r²SCAN+rVV10 run on La6ReCl10 (P1, triclinic) finished: computed lowest direct bandgap = 0.34 eV, computed energy gap including spin-orbit interaction = 0.22 eV
r²SCAN+rVV10 run on Rb6InS4 (P63mc, hexagonal) finished: computed lowest direct bandgap = 0.60 eV
GW (G₀W₀@r²SCAN) run on Cs2AgInCl6 double perovskite (Fm-3m) finished: computed lowest direct bandgap = 3.36 eV, computed energy gap including spin-orbit interaction = 3.35 eV, computed smallest direct gap including spin–orbit coupling (SOC) = 3.35 eV
GW (G₀W₀@r²SCAN) run on Ca2CuZn2P3 (P63/mmc, hexagonal) finished: computed lowest direct bandgap = 1.39 eV, computed energy gap including spin-orbit interaction = 1.10 eV, computed smallest direct gap including spin–orbit coupling (SOC) = 1.37 eV
GW (G₀W₀@HSE06) run on Ag2HgSnSeS3 (Cm, monoclinic) finished: computed lowest direct bandgap = 1.18 eV, computed energy gap including spin-orbit interaction = 1.18 eV, computed smallest direct gap including spin–orbit coupling (SOC) = 1.18 eV
G₀W₀@r²SCAN run on marcasite FeTe2 (Pnnm), on the r2SCAN structure finished: computed lowest direct bandgap = 1.11 eV
GW (G₀W₀@HSE06) run on Cu2HgGeSeS3 (Cm) finished: computed lowest direct bandgap = 1.16 eV, computed energy gap including spin-orbit interaction = 1.15 eV, computed smallest direct gap including spin–orbit coupling (SOC) = 1.15 eV
HSE run on Na2CrUS4 (P2/m, monoclinic) finished: computed lowest direct bandgap = 1.47 eV
HLE17 run on orthorhombic LaInO3 (Pnma), on the r2SCAN structure finished: computed lowest direct bandgap = 3.71 eV
HSE run on RbCeCr2O8 (C2/m, monoclinic) finished: computed lowest direct bandgap = 1.80 eV
GW (G₀W₀@HSE06) run on stannite Ag2CdGeSe4 finished: computed lowest direct bandgap = 1.31 eV, computed energy gap including spin-orbit interaction = 1.24 eV, computed smallest direct gap including spin–orbit coupling (SOC) = 1.24 eV
r²SCAN+rVV10 run on Sr6PtAs2N (P21/c, monoclinic) finished: computed lowest direct bandgap = 0.36 eV, computed energy gap including spin-orbit interaction = 0.31 eV
GW (G₀W₀@r²SCAN) run on wurtzite-stannite Cu2HgGeS4 finished: computed lowest direct bandgap = 1.01 eV, computed energy gap including spin-orbit interaction = 1.00 eV, computed smallest direct gap including spin–orbit coupling (SOC) = 1.00 eV [experiment: band gap 1.6 eV (high-temperature orthorhombic)]
HSE run on La3Ni2O6 (I4/mmm, tetragonal) finished: computed lowest direct bandgap = 2.74 eV
GW (G₀W₀@HSE06) run on Ag2BeSnSe4 (I-42m) finished: computed lowest direct bandgap = 1.21 eV, computed energy gap including spin-orbit interaction = 1.15 eV, computed smallest direct gap including spin–orbit coupling (SOC) = 1.15 eV
GW (G₀W₀@r²SCAN) run on CuInGeSe4 (I-4, tetragonal) finished: computed lowest direct bandgap = 1.78 eV, computed energy gap including spin-orbit interaction = 1.71 eV, computed smallest direct gap including spin–orbit coupling (SOC) = 1.71 eV [experiment: CuInGeSe4 (tetragonal): band gap 1.23 eV]
GW (G₀W₀@r²SCAN) run on CsCu5S3 (Pmma, orthorhombic) finished: computed lowest direct bandgap = 1.21 eV, quasiparticle weight at the valence band maximum = 0.71, quasiparticle weight at the conduction band minimum = 0.74, computed energy gap including spin-orbit interaction = 1.19 eV, computed smallest direct gap including spin–orbit coupling (SOC) = 1.20 eV [experiment: band gap 1.41 eV (UV-vis diffuse reflectance)]
G₀W₀@PBE run on DyNiSb (F-43m), on the r2SCAN structure (remark: 4f levels left out) finished: computed lowest direct bandgap = 1.34 eV
G₀W₀@r²SCAN run on BaCu2GeS4 (P3121, trigonal), based on the r2SCAN crystal structure finished: computed lowest direct bandgap = 2.41 eV [experiment: band gap 2.47 eV (powder)]
GW (G₀W₀@r²SCAN) run on BaCuScTe3 (Cmcm, orthorhombic) finished: computed lowest direct bandgap = 1.50 eV, computed energy gap including spin-orbit interaction = 0.96 eV, computed smallest direct gap including spin–orbit coupling (SOC) = 1.32 eV
HSE run on Rb2BiF6 (P21/c, monoclinic) finished: computed lowest direct bandgap = 1.54 eV, computed energy gap including spin-orbit interaction = 1.51 eV
HSE run on Li2IrO3 (P-1, triclinic) finished: computed lowest direct bandgap = 1.62 eV, computed energy gap including spin-orbit interaction = 1.51 eV, computed smallest direct gap including spin–orbit coupling (SOC) = 1.54 eV [experiment: Li2IrO3 (C2/m): band gap 0.34 eV (optical conductivity onset)]
GW (G₀W₀@r²SCAN) run on Ca3La4O9 (R3) finished: computed lowest direct bandgap = 5.41 eV, computed energy gap including spin-orbit interaction = 5.39 eV, computed smallest direct gap including spin–orbit coupling (SOC) = 5.39 eV
HSE run on CsCo2Se2 (I4/mmm, tetragonal) finished: computed lowest direct bandgap = 1.40 eV